PBEsol run on Al6 Ir2 Pt1 in Pmmm, +0.5% biaxial strain in the (001) plane finished: lattice constant a = 2.819 Å, lattice parameter b = 4.287 Å, length of lattice vector c = 12.79 Å, mass per unit volume = 7.964 g/cc, average nearest-neighbor distance = 2.551 Å, minimum first-shell distance around Pt = 2.565 Å
PBE run on B4 Ir6 La1 Lu1 in P6/mmm finished: lattice constant a = 5.472 Å, length of lattice vector c = 6.375 Å, mass per unit volume = 15.17 g/cc, average nearest-neighbor distance = 2.381 Å
PBE run on alpha-sodium hydroxide, -4.5% uniaxial strain along [010] finished: lattice constant a = 3.451 Å, length of lattice vector c = 3.431 Å, mass per unit volume = 2.049 g/cc, average nearest-neighbor distance = 1.417 Å, minimum first-shell distance around Na = 2.304 Å, largest Na–ligand distance in the first coordination shell = 2.454 Å [experimental value: NaOH (alpha, orthorhombic, Cmcm): a = 3.404 Å (300 K, Cmcm setting, synchrotron powder X-ray diffraction, on the paper's own axes); unstrained NaOH (Cmcm): density 2.03 g/cm³]
PBE+D3(BJ) run on S2 Sc2 Se1 in P3̄m1 finished: lattice constant a = 4.005 Å, length of lattice vector c = 9.734 Å, mass per unit volume = 2.861 g/cc, average nearest-neighbor distance = 2.451 Å
r2SCAN run on Au1 In3 Ni2 in Cmmm finished: lattice constant a = 5.590 Å, lattice parameter b = 9.081 Å, length of lattice vector c = 4.432 Å, mass per unit volume = 9.726 g/cc, average nearest-neighbor distance = 2.665 Å
PBE run on Nb1 O6 Pb2 Ti1 in P4/mmm, at 5 GPa finished: lattice constant a = 5.636 Å, length of lattice vector c = 4.007 Å, mass per unit volume = 8.495 g/cc, average nearest-neighbor distance = 2.156 Å, minimum first-shell distance around Pb = 2.818 Å, largest Pb–ligand distance in the first coordination shell = 2.826 Å
PBEsol run on LiH2OCl in Cmcm finished: lattice constant a = 7.559 Å, lattice parameter b = 7.551 Å, length of lattice vector c = 7.515 Å, mass per unit volume = 1.871 g/cc, average nearest-neighbor distance = 1.421 Å [experimental value: a = 7.626, b = 7.711, c = 7.659 Å (173 K, diffraction, on the paper's own axes); LiH2OCl (tetragonal, P42/nmc): density 1.78 g/cm³]
PBE run on Pb2FeNbO6 in P4/mmm, -2.4% biaxial strain in the (001) plane (remark: not the ground state) finished: lattice constant a = 3.892 Å, length of lattice vector c = 8.436 Å, mass per unit volume = 8.565 g/cc, average nearest-neighbor distance = 2.109 Å, minimum first-shell distance around Pb = 2.684 Å, largest Pb–ligand distance in the first coordination shell = 3.066 Å [experimental value: unstrained PbNb0.5Fe0.5O3 (alloy, rhombohedral perovskite, R3m): density 8.47 g/cm³ (ceramic, 298 K, X-ray density, X-ray diffraction)]
LDA run on anatase (titania) finished: lattice constant a = 3.747 Å, length of lattice vector c = 9.466 Å, mass per unit volume = 3.991 g/cc, average nearest-neighbor distance = 1.915 Å, minimum first-shell distance around Ti = 1.915 Å, largest Ti–ligand distance in the first coordination shell = 1.970 Å [experimental value: a = 3.776, c = 9.486 Å (anatase), density 3.9 g/cm³ (anatase, specific gravity)]
PBEsol run on Mg1 O6 Sn2 Zn1 in R3, -2.4% biaxial strain in the (0001) plane finished: lattice constant a = 5.164 Å, length of lattice vector c = 14.39 Å, mass per unit volume = 6.340 g/cc, average nearest-neighbor distance = 2.017 Å, minimum first-shell distance around Zn = 2.012 Å, largest Zn–ligand distance in the first coordination shell = 2.012 Å
PBEsol run on S3 Sn1 Zr1 in R3m finished: lattice constant a = 7.016 Å, length of lattice vector c = 8.975 Å, mass per unit volume = 3.985 g/cc, average nearest-neighbor distance = 2.503 Å [experimental value: S3 Sn1 Zr1 (orthorhombic, Pnma): density 4.302 g/cm³ (calculated from X-ray cell)]
PBE run on Cd2 S1 Se1 in R3̄m, -1.6% biaxial strain in the (0001) plane finished: lattice constant a = 3.911 Å, length of lattice vector c = 19.79 Å, mass per unit volume = 6.383 g/cc, average nearest-neighbor distance = 2.778 Å, minimum first-shell distance around Se = 2.834 Å, largest Se–ligand distance in the first coordination shell = 2.834 Å
PBE run on Ge2 Pd1 Sr1 Zn1 in I4̄m2 finished: lattice constant a = 4.358 Å, length of lattice vector c = 10.74 Å, mass per unit volume = 6.591 g/cc, average nearest-neighbor distance = 2.735 Å, minimum first-shell distance around Zn = 2.583 Å, largest Zn–ligand distance in the first coordination shell = 2.583 Å
PBE+D3(BJ) run on bismuth(III) telluride in R3̄m, +1% biaxial strain in the (0001) plane finished: lattice constant a = 4.427 Å, length of lattice vector c = 29.82 Å, mass per unit volume = 7.883 g/cc, average nearest-neighbor distance = 3.111 Å, minimum first-shell distance around Te = 3.078 Å, largest Te–ligand distance in the first coordination shell = 3.245 Å [experimental value: unstrained Bi2Te3 (R-3m): density 7.7 g/cm³ (300 K); unstrained Bi2Te3 (hexagonal, R-3m): a = 4.383, c = 30.487 Å]
PBEsol run on O4 Ti1 V1 in P4̄2₁m finished: lattice constant a = 4.571 Å, length of lattice vector c = 5.784 Å, mass per unit volume = 4.473 g/cc, average nearest-neighbor distance = 1.901 Å, minimum first-shell distance around V = 1.878 Å, largest V–ligand distance in the first coordination shell = 1.943 Å
PBE run on Be1 Fe1 Ni2 in P4/mmm finished: lattice constant a = 2.527 Å, length of lattice vector c = 6.313 Å, mass per unit volume = 7.507 g/cc, average nearest-neighbor distance = 2.322 Å, minimum first-shell distance around Fe = 2.523 Å, largest Fe–ligand distance in the first coordination shell = 2.527 Å